Calculated properties

| Formula | Space group | Case | Functional | Remark | Highest phonon wavenumber at q = 0 (without LO–TO splitting) [cm-1] | expt. |
|---|---|---|---|---|---|---|
| Ni6Si2Ge | No. 174 | - | PET-OMat-S (machine-learned potential) | without LO-TO splitting | 391 | - |
| Hf2WC3 | No. 139 | - | PET-OMat-S (machine-learned potential) | without LO-TO splitting | 675 | - |
| Cu2ScAlO4 | C2/m | - | PBE | without LO-TO splitting | 694 | - |
| wurtzite AlAs | No. 186 | - | GFN1-xTB (tight binding) | without LO-TO splitting | 343 | AlAs (zinc blende, F-43m): highest zone-centre phonon = 363 cm⁻¹ (Raman) |
| Bi2SeTe2 | - | sheet | LDA | without LO-TO splitting | 165 | - |
| CdI2-type HfSe2 | - | - | optB88-vdW | without LO-TO splitting | 219 | - |
| AgCdN | No. 187 | - | SevenNet-l3i5 (machine-learned potential) | without LO-TO splitting | 582 | - |
| AlTaO4 | R-3m | - | PET-OMat-S+D3(BJ) (machine-learned potential) | without LO-TO splitting | 693 | - |
| ordered W0.75Mo0.25O3 | No. 75 | - | PBE | without LO-TO splitting | 1031 | - |
| wurtzite InN | No. 186 | (0001)-plane biaxial strain: -2.25%, cell clamped out of plane | PBE | without LO-TO splitting | 577 | InN (F-43m): highest zone-centre phonon = 457 cm⁻¹ (film, Raman scattering) |
| K2TaNbO6 | P4/mmm | - | PBEsol | without LO-TO splitting | 819 | - |
| L12 LuAl3 | - | - | MACE-MPA-0 (machine-learned potential) | without LO-TO splitting | 267 | - |
| MgZn | Pm-3m | at 2.5 GPa | PBEsol | without LO-TO splitting | 231 | - |
| FeSi | No. 198 | at the lattice parameters of OsSi | PBEsol | without LO-TO splitting | 333 | unstrained FeSi (cubic B20, P213): highest zone-centre phonon = 436 cm⁻¹ (Raman scattering) |
| K2TaSbO6 | P4/mmm | - | PBEsol | without LO-TO splitting | 816 | - |
| ordered Sn0.25Si0.25Ge0.5 | No. 122 | - | BLYP | without LO-TO splitting | 336 | - |